Simulation summary

hybrid DFT (HSE06) run on trigonal ScHfTaO₆ (No. 163), (0001)-plane biaxial strain: -0.75% finished: unit-cell edge length a = 5.218 Å, c lattice constant = 9.134 Å, mass density = 7.715 g/cm3, average nearest-neighbor distance ⟨d_NN⟩ = 2.011 Å, shortest Ta nearest-neighbour distance = 1.982 Å, longest Ta bond length in the first coordination shell = 1.982 Å
hybrid DFT (HSE06) run on orthorhombic NaAs₃O₄I₂ (No. 38), at 4 GPa finished: unit-cell edge length a = 5.116 Å, unit-cell parameter b = 5.145 Å, c lattice constant = 12.41 Å, mass density = 5.753 g/cm3, average nearest-neighbor distance ⟨d_NN⟩ = 2.237 Å, shortest O nearest-neighbour distance = 1.931 Å
DFT (r2SCAN) run on In4Ga3AlSb8 (P-4m2) finished: unit-cell edge length a = 4.488 Å, c lattice constant = 25.44 Å, mass density = 5.410 g/cm3, average nearest-neighbor distance ⟨d_NN⟩ = 2.720 Å
DFT (r2SCAN) run on Ta4FeP (P4/mcc) finished: unit-cell edge length a = 6.076 Å, c lattice constant = 5.077 Å, mass density = 14.36 g/cm3, average nearest-neighbor distance ⟨d_NN⟩ = 2.549 Å, shortest Ta nearest-neighbour distance = 2.554 Å, longest Ta bond length in the first coordination shell = 3.296 Å [observed: a = 6.101, c = 5.006 Å (Nb4CoSi type, X-ray diffraction), density 14.45 g/cm³ (Nb4CoSi type, X-ray density, X-ray diffraction)]
DFT (r2SCAN) run on Ru4Cu3Ag2 (Imm2), at 2 GPa finished: unit-cell edge length a = 3.848 Å, unit-cell parameter b = 8.055 Å, c lattice constant = 7.891 Å, mass density = 11.01 g/cm3, average nearest-neighbor distance ⟨d_NN⟩ = 2.581 Å, shortest Ag nearest-neighbour distance = 2.560 Å
DFT (PBEsol) run on UPt (Cmcm), +3.6% biaxial strain in the (001) plane (remark: doubtful: a label or description may not fit the structure that was computed) finished: unit-cell edge length a = 4.589 Å, unit-cell parameter b = 9.516 Å, c lattice constant = 3.761 Å, mass density = 17.52 g/cm3, average nearest-neighbor distance ⟨d_NN⟩ = 2.687 Å, shortest U nearest-neighbour distance = 2.687 Å [observed: UPt (Cmcm): a = 3.703, b = 10.792, c = 4.391 Å (diffraction, on the paper's own axes)]
r2SCAN+D3(BJ) run on rhombohedral ordered InSe₀.₅S₀.₅ (No. 160) finished: unit-cell edge length a = 3.948 Å, c lattice constant = 24.86 Å, mass density = 5.058 g/cm3, average nearest-neighbor distance ⟨d_NN⟩ = 2.583 Å
DFT (r2SCAN) run on Ta6HfRu (Fmmm) finished: unit-cell edge length a = 6.612 Å, unit-cell parameter b = 6.615 Å, c lattice constant = 12.93 Å, mass density = 16.03 g/cm3, average nearest-neighbor distance ⟨d_NN⟩ = 2.824 Å